{"formula": "tetragonal Cu2GaInTe4", "sg": "#82", "case": "+3% uniaxial strain along [001]", "xc": "PBE0", "calculated electronic band gap [eV]": 1.64, "lab value": "Cu2GaInTe4 (alloy, I-42d): band gap = 1.27 eV (film, optical absorption)"}
{"formula": "cubic LiO6RbTa2", "sg": "#225", "case": "at 5 GPa", "xc": "HSE06@PBE", "calculated electronic band gap [eV]": 4.04}
{"formula": "trigonal BiCl3I3Sb", "sg": "#143", "xc": "GW (G0W0 from PBE)", "calculated electronic band gap [eV]": 3.16}
{"formula": "W2Te3S", "case": "sheet", "xc": "HSE06@PBE", "calculated electronic band gap [eV]": 1.66}
{"formula": "alpha-OSn", "xc": "LDA", "remark": "doubtful: so small a gap may close between the k-points", "calculated electronic band gap [eV]": 0.02, "lab value": "band gap = 0.7 eV"}
{"formula": "hexagonal MoSSe", "sg": "#187", "case": "+1.5% biaxial strain in the (0001) plane, other dimensions held", "xc": "GFN1-xTB (tight binding)", "remark": "doubtful: it relaxed to a cell whose proportions differ from the given one's by over 8%", "calculated electronic band gap [eV]": 0.46, "lab value": "MoSSe (P3m1): band gap = 1.96 eV (film, 1 layer, 13 K, scanning tunnelling spectroscopy)"}
{"formula": "orthorhombic CPbSnTi", "sg": "#25", "case": "at 3 GPa", "xc": "r2SCAN", "calculated electronic band gap [eV]": 0.00}
{"formula": "SbBP2", "sg": "P3m1", "xc": "rev-vdW-DF2", "calculated electronic band gap [eV]": 0.00}
{"formula": "MnZn3", "sg": "P4/mmm", "case": "+1.6% biaxial strain in the (001) plane, other dimensions held", "xc": "PBE", "calculated electronic band gap [eV]": 0.00}
{"formula": "tetragonal HIKLi", "sg": "#99", "case": "+1.5% biaxial strain in the (100) plane", "xc": "HSE06@PBE", "calculated electronic band gap [eV]": 4.62}
{"formula": "GaSe", "case": "nanosheet", "xc": "LDA", "calculated electronic band gap [eV]": 2.18}
{"formula": "orthorhombic BaO6PbZr2", "sg": "#38", "xc": "HSEsol", "calculated electronic band gap [eV]": 4.56}
{"formula": "WMo5N6", "sg": "C2/m", "xc": "PBEsol", "calculated electronic band gap [eV]": 0.00}
{"formula": "trigonal Ir3Ti2V", "sg": "#156", "case": "at 6 GPa", "xc": "LAK", "calculated electronic band gap [eV]": 0.00}
{"formula": "monoclinic GeSi5VW2", "sg": "#8", "xc": "WC", "calculated electronic band gap [eV]": 0.00}
{"formula": "tetragonal N2SrTi", "sg": "#129", "case": "at 20 GPa", "xc": "PBEsol", "calculated electronic band gap [eV]": 0.51, "lab value": "N2SrTi (P4/nmm) at ambient pressure: band gap = 1.63 eV (polycrystal, optical absorption edge)"}